Simulation summary

Q: What does r2SCAN meta-GGA give for ordered Si<sub>0.75</sub>Ge<sub>0.25</sub>O<sub>2</sub> (space group C2)?
A: The calculated width of the largest electronic gap close to E<sub>F</sub> is 5.616 eV and the calculated E<sub>LUMO</sub> − E<sub>HOMO</sub> is 5.616 eV.

Q: What does rev-vdW-DF2 give for the neutral As vacancy (next to 1 Al and 3 In) in Al<sub>2</sub>Ga<sub>2</sub>InAs<sub>5</sub> (space group Cm) (30-atom host supercell)?
A: The calculated width of the largest electronic gap close to E<sub>F</sub> is 0.338 eV and the calculated E<sub>LUMO</sub> − E<sub>HOMO</sub> is 0.000 eV.

Task: estimate the PBE0@PBE result for AlGaO<sub>3</sub> (space group R3c).
Answer: calculated width of the largest electronic gap close to E<sub>F</sub> 6.062 eV and calculated E<sub>LUMO</sub> − E<sub>HOMO</sub> 6.062 eV
In the lab, AlGaO3 (alloy, R-3c) shows a band gap of 6.45 eV (film, XPS energy-loss onset).

Task: estimate the HSE06@PBE result for TaBiBa<sub>2</sub>O<sub>6</sub> (space group Pm).
Answer: calculated width of the largest electronic gap close to E<sub>F</sub> 3.055 eV and calculated E<sub>LUMO</sub> − E<sub>HOMO</sub> 3.055 eV
Experiment gives TaBiBa2O6 (R-3) a band gap of 3.2 eV (film, 40 nm, optical absorption).

Q: What does HSE06@PBE give for CaF2 (space group Fm-3m)?
A: The calculated width of the largest electronic gap close to E<sub>F</sub> is 9.486 eV and the calculated E<sub>LUMO</sub> − E<sub>HOMO</sub> is 9.486 eV.
Experimentally, it has a band gap of 11.8 eV.

Task: estimate the HSE06 hybrid DFT result for Cd substituting for Ga in 2H β-GaSe (1-in-16 replacement).
Answer: calculated width of the largest electronic gap close to E<sub>F</sub> 1.278 eV and calculated E<sub>LUMO</sub> − E<sub>HOMO</sub> 0.000 eV
In experiments on undoped GaSe (P63/mmc), the band gap is 2.01 eV (295 K, photoluminescence peak).

Task: estimate the DFT (PBE) result for a neutral Te vacancy in rock-salt SnTe (space group Fm-3m) (32-atom cell).
Answer: calculated width of the largest electronic gap close to E<sub>F</sub> 0.254 eV and calculated E<sub>LUMO</sub> − E<sub>HOMO</sub> 0.254 eV
Measurements on undoped SnTe (NaCl type, Fm-3m) find a band gap of 0.18 eV (300 K).

Task: estimate the DFT (PBE) result for HgZn3S4 (space group P3m1) (under +0.75% of biaxial strain in the (0001) plane (on the ordered crystal's own axes)).
Answer: calculated width of the largest electronic gap close to E<sub>F</sub> 0.785 eV and calculated E<sub>LUMO</sub> − E<sub>HOMO</sub> 0.785 eV

Q: What does r²SCANh give for NaS (space group Cmcm) (at a (11-20) biaxial strain of +1.5%)?
A: The calculated width of the largest electronic gap close to E<sub>F</sub> is 2.279 eV and the calculated E<sub>LUMO</sub> − E<sub>HOMO</sub> is 2.279 eV.

Q: What does r2SCAN meta-GGA give for P substituting for S (4-fold site) in PbSbS<sub>2</sub>Br (space group C2/m) (1-in-12 replacement)?
A: The calculated width of the largest electronic gap close to E<sub>F</sub> is 1.040 eV and the calculated E<sub>LUMO</sub> − E<sub>HOMO</sub> is 0.000 eV.

Q: What does PBE+D4 give for Ga2SeS (space group P-3m1)?
A: The calculated width of the largest electronic gap close to E<sub>F</sub> is 1.152 eV and the calculated E<sub>LUMO</sub> − E<sub>HOMO</sub> is 1.152 eV.

Task: estimate the PBE0 result for neutral antisite Hg on the Zn sublattice (site 4 of 4) in Zn<sub>4</sub>HgS<sub>3</sub>Se<sub>2</sub> (space group Cm) (30-atom host supercell).
Answer: calculated width of the largest electronic gap close to E<sub>F</sub> 1.919 eV and calculated E<sub>LUMO</sub> − E<sub>HOMO</sub> 1.919 eV

Task: estimate the DFT (PBE) result for P substituting for Se in CuCNSe (space group R3m) (1 in 8).
Answer: calculated width of the largest electronic gap close to E<sub>F</sub> 1.974 eV and calculated E<sub>LUMO</sub> − E<sub>HOMO</sub> 0.000 eV

Q: What does HSE06 hybrid DFT give for GaInCu<sub>2</sub>O<sub>4</sub> (space group P-3m1)?
A: The calculated width of the largest electronic gap close to E<sub>F</sub> is 1.928 eV and the calculated E<sub>LUMO</sub> − E<sub>HOMO</sub> is 1.928 eV.

Q: What does PBE0 give for ordered Zr<sub>0.5</sub>Ti<sub>0.5</sub>O<sub>2</sub> (space group Pmc2<sub>1</sub>)?
A: The calculated width of the largest electronic gap close to E<sub>F</sub> is 5.139 eV and the calculated E<sub>LUMO</sub> − E<sub>HOMO</sub> is 5.139 eV.
In experiments on Zr0.5Ti0.5O2 (alloy, Pbcn), the band gap is 3.65 eV (diffuse reflectance at room temperature).

Q: What does HSE06 hybrid DFT give for C substituting for N (next to 3 Si) in ordered Ge<sub>1.5</sub>Si<sub>1.5</sub>N<sub>4</sub> (space group R3) (1-in-16 replacement) (remark: doubtful)?
A: The calculated width of the largest electronic gap close to E<sub>F</sub> is 2.392 eV.

Task: estimate the HSE06@PBE result for Se substituting for S (site 2 of 5) in Zn<sub>2</sub>HgCd<sub>2</sub>S<sub>5</sub> (space group Cm) (1-in-15 replacement).
Answer: calculated width of the largest electronic gap close to E<sub>F</sub> 1.551 eV and calculated E<sub>LUMO</sub> − E<sub>HOMO</sub> 1.551 eV

Task: estimate the PBE0 result for Hg substituting for Ga in Li3SrGaTe4 (space group P-43m) (1 in 4).
Answer: calculated width of the largest electronic gap close to E<sub>F</sub> 1.532 eV, calculated E<sub>LUMO</sub> − E<sub>HOMO</sub> 0.955 eV and max. atomic spin moment m<sub>s</sub> 0.069 μ_B

Task: estimate the DFT (PBE) result for neutral antisite Ta on the Nb sublattice in NbTaY<sub>2</sub>O<sub>8</sub> (space group C2) (48-atom host supercell).
Answer: calculated width of the largest electronic gap close to E<sub>F</sub> 3.708 eV and calculated E<sub>LUMO</sub> − E<sub>HOMO</sub> 3.708 eV

Q: What does PBE0 give for Sb substituting for Ge (site 1 of 2) in GeSe<sub>2</sub> (space group Fdd2) (doped with 8.33% antimony) (remark: doubtful)?
A: The calculated width of the largest electronic gap close to E<sub>F</sub> is 1.710 eV.
Experimentally, undoped GeSe2 (amorphous) has an optical gap of 2.1 eV (298 K).

Q: What does HSE06@PBE give for AlPSe<sub>4</sub> (space group C2)?
A: The calculated width of the largest electronic gap close to E<sub>F</sub> is 2.287 eV and the calculated E<sub>LUMO</sub> − E<sub>HOMO</sub> is 2.287 eV.

Task: estimate the HSE06@PBE result for fluorite-type BaCl<sub>2</sub>.
Answer: calculated width of the largest electronic gap close to E<sub>F</sub> 6.797 eV and calculated E<sub>LUMO</sub> − E<sub>HOMO</sub> 6.797 eV

Q: What does DFT (PBEsol) give for a neutral Li interstitial in HfSi5N8 (space group I-4) (28-atom cell)?
A: The calculated width of the largest electronic gap close to E<sub>F</sub> is 2.607 eV and the calculated E<sub>LUMO</sub> − E<sub>HOMO</sub> is 0.000 eV.

Q: What does DFT-LDA give for AuK<sub>5</sub>PAs (space group P6<sub>3</sub>mc)?
A: The calculated width of the largest electronic gap close to E<sub>F</sub> is 0.508 eV and the calculated E<sub>LUMO</sub> − E<sub>HOMO</sub> is 0.508 eV.